formula	symmetry	case	experiment	method	remark	result
TaScBa₂O₆	Pmm2, orthorhombic	-	-	LDA	doubtful: it includes the strain energy of another functional's geometry	E_form -3.5 eV/atom
NiCo₂FeB₂	Cm, monoclinic	(010) in-plane biaxial strain of +2%	-	PBEsol	doubtful	strain energy 8.225 meV per atom
FeNiAl12	Amm2	-	-	PBE	-	highest spin magnetic moment among all atomic sites 0.000 Bohr magnetons
GaAl₃Sb₄	P4̄3m, cubic	(001) in-plane biaxial strain of +1%	-	PBE	-	cell volume per atom 31 Å^3/atom
Fe₆LiP₄	P6̄m2, hexagonal	-	-	WC	-	magnetic moment per atom 0.5 μB per atom
Hf2W5N7	C2/m	-	-	PBE	-	theoretical density 13.83 g/cc; mean NN distance 2.114 Å; lattice parameter a 10.88 Å; b lattice parameter 2.944 Å; lattice constant c 11.08 Å; angle between the a and c axes of the conventional cell 111.7 deg
MoAg	Cmmm	-2.4% uniaxial strain along [100]	-	r2SCAN	-	electronic DOS in a window of about ±0.2 eV centered on the Fermi energy 0.631 states/eV per atom; average electron speed at the Fermi level 6.100 10⁵ m/s
Al₂SeS	R3m, rhombohedral	-	-	LDA	-	directionally averaged hole effective mass (harmonic mean) 0.461 m₀
GeO₂	C222₁, orthorhombic	(001) in-plane biaxial strain of +1%	-	PET-MAD-S 1.6 (machine-learned potential)	-	strain energy 0.650 meV per atom; ⟨σ∥⟩ (tension positive) 0.655 GPa
AlGa3N4	Cm	Cm order with 46% unlike pairs	-	PBEsol	-	theoretical density 5.446 g/cc; mean NN distance 1.915 Å; lattice parameter a 10.28 Å; b lattice parameter 6.326 Å; lattice constant c 7.512 Å; angle between the a and c axes of the conventional cell 133.2 deg
Al₃InP₂As₂	Pm, monoclinic	(001) in-plane biaxial strain of +2.4%	-	SevenNet-0 (machine-learned potential)	-	cell volume per atom 24 Å^3/atom
Bi₂Pb₂Se₅	P3̄m1, trigonal	(0001) in-plane biaxial strain of -1%	-	LDA	-	computed energy gap 0.4 eV
GeHf₅N₈	R3̄m, rhombohedral	-	-	PET-MAD-S 1.6 (machine-learned potential)	-	lowest zone-centre optic mode frequency (negative when imaginary) 73.55 cm⁻¹
Cu₃V₃C	Fd3̄m, cubic	-	-	PBE	-	highest spin magnetic moment among all atomic sites 0.000 Bohr magnetons
WHfN₂	P6̄m2, hexagonal	under +3.38% shear between [0001] and [112̄0]	-	RPBE	-	electronic DOS in a window of about ±0.2 eV centered on the Fermi energy 0.321 states/eV per atom; average electron speed at the Fermi level 2.724 10⁵ m/s
Ga₃InP₄	R3m, rhombohedral	under uniaxial strain of +2.4% in the [11̄00] direction, other dimensions fixed	-	PBE	-	directionally averaged hole effective mass (harmonic mean) 0.184 m₀; strain energy 4.910 meV per atom; σ (uniaxial, tension positive) 3.049 GPa
Pb2TiVO6	Pmm2	-	-	LDA	-	D(EF) 0.288 states/eV per atom
In₈P₃As₅	Pm, monoclinic	ordered, space group Pm, 46% unlike pairs	-	LAK	doubtful: it includes the strain energy of another functional's geometry	E_form -0.4 eV/atom
Zr₃HfSe₈	Pm, monoclinic	-	-	r2SCAN	doubtful: it includes the strain energy of another functional's geometry	E_form -1.5 eV/atom
AlB2-type HfB₂	P6/mmm, hexagonal	(0001) in-plane biaxial strain of +1.6%	-	LDA	-	lowest zone-centre optic mode frequency (negative when imaginary) 454.5 cm⁻¹
AuNaTe	P6₃/mmc, hexagonal	[0001] axis strained uniaxially by +1%	-	PBE	-	lowest zone-centre optic mode frequency (negative when imaginary) 14.37 cm⁻¹
L12 AuPd₃	-	-	-	PET-OMAD-S (machine-learned potential)	-	cell volume per atom 15 Å^3/atom
HfSi	Cmmm, orthorhombic	-	HfSi (Pnma): volume = 16.97 Å³/atom (diffraction)	PBE	-	cell volume per atom 18 Å^3/atom
Cd3ZnS3Se	R3m	-	-	PBE	-	lowest zone-centre optic mode frequency (negative when imaginary) 52.12 cm⁻¹
PdCu2AuSn2	I4mm	-	-	PET-OMat-S (machine-learned potential)	-	E_form -0.2 eV/atom
InScO3	C2/m	-	-	MACE-MPA-0 (machine-learned potential)	-	lowest zone-centre optic mode frequency (negative when imaginary) 46.27 cm⁻¹
cubic GeS	Fm3̄m, cubic	-	GeS (Pnma): volume = 20.54 Å³/atom (diffraction)	PBE	-	cell volume per atom 20 Å^3/atom
B2NP	Amm2	-	-	r2SCAN+D3(BJ)	-	lattice parameter a 7.052 Å; b lattice parameter 2.831 Å; lattice constant c 15.06 Å; theoretical density 2.207 g/cc; mean NN distance 1.577 Å; shortest bond length from N to its first coordination sphere 1.412 Å
Mg₄AsI₅	I4/mmm, tetragonal	-	-	PBE+D3(BJ)	-	E_form -1.0 eV/atom
MnCo₆	P3̄m1, trigonal	-	-	PET-OMat-S (machine-learned potential)	-	cell volume per atom 11 Å^3/atom
PtPdF8	C2	-	-	PBE	doubtful	⟨ε∞⟩ 6.563; polarization-averaged long-wavelength refractive index 2.562
CuAsN₂	I4̄2d, tetragonal	in the unit cell of CuPN₂	-	PBE	-	computed min. direct gap 0.853 eV